Calculated properties

According to r2SCAN, Ra2Ru2O7 (R-3m, No. 166) has a crystallographic density Dx of 7.92 g/cm^3, an energy above the convex hull of competing phases of 298 meV atom⁻¹ and an atomization energy per atom of 4.80 eV atom⁻¹. At the r2SCAN level, Mn2V3O8 (P63mc, No. 186) shows a V/N of 10.6 Å³/atom. At the r2SCAN level, Er4CuS3 (Cmmm, No. 65) shows an E_form of -1.74 eV atom⁻¹. At the r2SCAN level, Ni4InSb12 (Im-3, No. 204) shows a magnetization M of 0.00 μ_B/atom. At the r²SCAN+U level, β-copper tetraborate shows a magnetization M of 0.00 μ_B/atom. At the r²SCAN+rVV10 level, Sr(H2PO2)2 (C2/c) shows a theoretical band gap of 5.94 eV. According to r2SCAN, the (210) surface of HfMoSi (Pnma) has a workfunction of 4.42 eV. At the HSE06 level, AlVO3 (R-3, No. 148) shows a maximum local magnetic moment of 1.50 μ_B, a magnetic polarization J of 0.00 T and an E(lowest non-FM order) − E(FM) of -34 meV per magnetic atom. At the r2SCAN level, Fe4Al3Si (I4/mmm, No. 139) shows a magnetization M of 0.00 μ_B/atom. According to r2SCAN, TiTa2O6 (P42/mnm, No. 136) has an E_form of -3.05 eV atom⁻¹. Experiment gives Fe(OH)2 (Cmcm) a volume of 7.45 Å³/atom (diffraction). At the r²SCAN+U+rVV10 level, ferrous hydroxide (Fe(OH)2) (P-3m1, No. 164) shows a V/N of 8.2 Å³/atom. At the r2SCAN level, K5Sc3F14 (P4/mnc) shows a crystallographic density Dx of 2.75 g/cm^3, an energy above the convex hull of competing phases of 4 meV atom⁻¹ and an atomization energy per atom of 5.05 eV atom⁻¹. At the r2SCAN level, Cr2TiO5 (Cmcm, No. 63) (remark: the magnetic order is undecided) shows a maximum local magnetic moment of 2.37 μ_B, a magnetic polarization J of 0.80 T and an E(lowest non-FM order) − E(FM) of 1 meV per magnetic atom. According to r²SCAN+rVV10, LuAsP4 (P21/m, No. 11) has an E_form of -0.58 eV atom⁻¹. At the r2SCAN level, the (111) surface of WMo3 (Fm-3m) shows a surface energy per unit area of 3.33 J m-2. At the r2SCAN level, β-potassium silanide shows an E_form of -0.19 eV atom⁻¹.